PET-MAD-S 1.6+D3(BJ) (machine-learned potential) predicts that TaYN₂O [P4mm] (at 2.5 GPa) has a volume of 13.1 Å³/atom.
r2SCAN+rVV10 predicts that TiWSe₄ [Cmmm] has a density of states within about 0.2 eV of the Fermi level of 0.728 states/eV per atom.
MACE-MPA-0 (machine-learned potential) gives Sb₂RuTiO₆ [C2/m] (remark: without LO-TO splitting) a top optical phonon of 606 cm-1.
BLYP predicts that Ga₃PdY₄ [Imm2] has a density of states within about 0.2 eV of the Fermi level of 0.793 states/eV per atom.
r2SCAN+rVV10 gives FeN3O3Br [P63mc] (remark: doubtful) a mean electron mass of 6.10 m_e.
DFT (PBEsol) predicts that Co₅V₄Sb₅ [I4̄] (+2% biaxial strain in the (100) plane, other dimensions held) (remark: doubtful) has a hole mass (harmonic mean over directions) of 1.661 m_e.
DFT (PBEsol) predicts that Cd₃MgTe₄ [I4̄2m] (-1.5% biaxial strain in the (110) plane) has a volume of 33.5 Å³/atom.
r2SCAN meta-GGA gives CdZn₃Mg₄Se₈ [C2] (+1.5% uniaxial strain along [001]) a mean electron mass of 0.18 m_e.
mBEEF predicts that TiZrN₂ [Cm] (remark: doubtful: it includes the strain energy of another functional's geometry) has an energy of formation of -1.79 eV/atom.
MACE-MPA-0 (machine-learned potential) predicts that Cu₃Co₄ [I4/mmm] (-1% uniaxial strain along [100]) has an energy relative to the unstrained cell of 0.715 meV/atom and a uniaxial stress, positive in tension of -2.049 GPa.
DFT (PBEsol) predicts that Sn₂AuSrGe [I4mm] has a volume of 24.9 Å³/atom.
DFT-LDA predicts that SrCaMgH6 [P3m1] has an energy of formation of -0.58 eV/atom.
PET-MAD-S 1.6 (machine-learned potential) predicts that cubic perovskite NbBaO₃ (at 6 GPa) has a volume of 13.4 Å³/atom. Measurements on NbBaO3 (Pm-3m) at ambient pressure find a volume of 13.18 Å³/atom (diffraction).
WC predicts that Ag2GaBSe4 [I-4] has a theoretical band gap of 0.96 eV.
N12 gives Ni₆CrY [P4/mmm] a net moment of 0.19 μB/atom.
rVV10 predicts that Lu₂Br₅ [P2₁/m] (+3% uniaxial strain along [010]) (remark: doubtful: the average over energy may be far from the value at the Fermi level itself, and can even change the other way) has a density of states within about 0.4 eV of the Fermi level of 0.371 states/eV per atom.
rev-vdW-DF2 predicts that Pt₂NbTaSe₆Te₂ [P3m1] has a density of states within about 0.4 eV of the Fermi level of 0.361 states/eV per atom.
SevenNet-l3i5 (machine-learned potential) gives perovskite-type Mn₄C [Pm3̄m] (+3.6% uniaxial strain along [001]) a volume of 11.3 Å³/atom.
DFT (PBEsol) gives Nb₃TaAs₄Se₄ [C2] (at 10 GPa) a volume of 17.1 Å³/atom.
r2SCAN meta-GGA predicts that BC₂V₆ [R3̄] (+1% biaxial strain in the (0001) plane) has a volume of 11.2 Å³/atom.
HSE06 hybrid DFT predicts that Ti₂Si₅C₇ [R3m] has a theoretical band gap of 1.74 eV.
HSE06 hybrid DFT gives CoHfSi [Pnma] a theoretical band gap of 0.00 eV.
HSE06 hybrid DFT gives PtSnS₃Te [P3m1] (+0.8% uniaxial strain along [11-20]) a theoretical band gap of 0.00 eV.
r2SCAN meta-GGA predicts that NiRh₄Hf₃ [P4/mmm] (on the lattice of Ti3Rh4Ni) has a theoretical band gap of 0.00 eV.
r2SCAN meta-GGA gives OsCoBa₂O₆ [Fm3̄m] (remark: not the ground state) a density of states within about 0.2 eV of the Fermi level of 0.557 states/eV per atom, a spin polarisation near the Fermi level of 60.08 % and a largest spin moment on one atom of 2.655 μB.
BEEF-vdW gives ZnRb₂GeSe₄ [P4/nbm] a volume of 30.6 Å³/atom.
r2SCAN meta-GGA gives In₃Pu [P4/mmm] (+0.8% biaxial strain in the (001) plane) (remark: not the ground state) a density of states within about 0.4 eV of the Fermi level of 0.916 states/eV per atom and a largest spin moment on one atom of 5.226 μB.
HSE12 predicts that As₂SO₂ [C2] (+1.5% biaxial strain in the (001) plane) has a theoretical smallest direct gap of 4.359 eV.
SevenNet-0 (machine-learned potential) predicts that Ru₂MoNb₃ [P4/mmm] has a shear modulus (Hill average) of 26.28 GPa, a Young's modulus (Hill average) of 75.44 GPa, an elastic constant C11 of 217.7 GPa, an elastic constant C12 of 185.2 GPa, an elastic constant C13 of 185.9 GPa and an elastic constant C33 of 208.4 GPa.
r2SCAN meta-GGA gives Co2Cu3 [R-3m] a bulk modulus of 182 GPa.
HSE06 hybrid DFT gives D019 Co₃W a theoretical band gap of 0.00 eV.
r2SCAN meta-GGA gives Ti₂TeSe [P6̄m2] (on the lattice of Zr2TeSe) a mean distance to the nearest neighbour of 2.797 Å and a mean distance from the Ti site to its 6 nearest neighbours of 2.846 Å.